With VASP (LDA), we obtain for the Zn recoil in InSb under −1.1% strain a threshold displacement energy of 3.87 eV, a threshold electron beam energy for displacement damage of 105 keV, an activation barrier for pair recombination of 0.159 eV and a relaxation volume of the pair of -19.0 Å^3.
With r2SCAN+rVV10, we obtain for KSrSb [P63/mmc] a total magnetic moment per atom of 0.00 μB/atom.
With DFT-PBE, we obtain for the (001) facet of Ir4LiCsSi4 [P4/mmm] (a different cut) a γ_surf of 0.52 J/m2.
Calculations on antiperovskite InSc3N [Pm-3m] with DFT-PBE yield a total magnetic moment per atom of 0.00 μB/atom.
Calculations on the (0001) surface of PbMg2SnO6 [R-3] with band alignment in G0W0 (on r2SCAN's bands) yield a G0W0 ionization potential of 7.36 eV and an electron affinity χ of the lowest-energy surface from G_0W_0 of 3.71 eV.
Calculations on Zn2GeO4 [Imma] with DFT-r2SCAN yield a V/N of 10.4 Å³ per atom. In the lab, Zn2GeO4 (R-3) shows a volume of 13.41 Å³/atom (diffraction).
Calculations on Na2SiTeO6 [R3] with DFT-r2SCAN yield an E_f of -1.97 eV atom⁻¹.
With DFT-r2SCAN, we obtain for Al4CuTi [P4/nmm] a calculated density of 4.13 g cm⁻³, a cohesive energy per atom of 4.19 eV atom⁻¹ and a density of states at the Fermi level of 0.205 per eV per atom.